Simulation summary

Crystal	Symmetry	System	Theory	Remark	Result	experimental value
Mg2SnPbS2Se2	Cm	+2% uniaxial deformation along [001], cell otherwise fixed	PBE0-1/3	-	computed smallest direct gap 2.954 eV	-
Fe5Ru	C2/m	-	r2SCAN+rVV10	-	magnetic moment 2.3 μB/atom	-
ordered K0.5Rb1.5ZnSe2	Cm	-	r2SCAN+D3(BJ)	-	energy of mixing from K2ZnSe2 and Rb2ZnSe2 in the Ibam structure 3.171 meV/atom	-
NbRuB	P-62m	-	GGA-PBEsol	-	density of states within about 0.2 eV of the Fermi level 0.631 states/eV per atom; shear modulus (Hill average) 154.0 GPa; Young's modulus (Hill average) 393.8 GPa; elastic constant C11 507.2 GPa; elastic constant C12 179.7 GPa; elastic constant C13 229.6 GPa	-
TiAs2	P6422	-	GGA-PBEsol	-	volume 16 Å³/atom	-
Al2B	P-3m1	-	LDA	without LO-TO splitting	highest zone-center phonon 1051 cm-1	-
Cd5BeS4Se2	Pmm2	-	r²SCAN	-	hole mass (harmonic mean over directions) 0.369 m_e	-
Sb2AsS2	C2/m	-	r2SCAN+D3(BJ)	-	volume 24 Å³/atom	volume 24.04 Å³/atom (diffraction)
Mg3CdHg2Se6	C2/m	in the Mg3CdHg2S6 lattice	GGA-PBEsol	-	mean distance to the nearest neighbour 2.402 Å; mean distance from the Se site to its 4 nearest neighbours 2.518 Å	-
NiAs-type BaO	-	-	LDA	-	computed smallest direct gap 2.431 eV	BaO (NaCl type, Fm-3m): smallest direct gap 3.98 eV (single crystal, 2 K, direct gap at X point)
SrGdO4	Cm	in the SrLaO4 lattice	GGA-PBEsol	doubtful: the cells may be in different spin or electronic states, so their differences needn't come from the stated change	density of states within about 0.2 eV of the Fermi level 0.492 states/eV per atom	-
SrTiV2O8	P-3m1	-	PET-MAD-S 1.6 (machine-learned potential)	-	lowest optical phonon at the zone centre (negative if imaginary) -31.10 cm⁻¹	-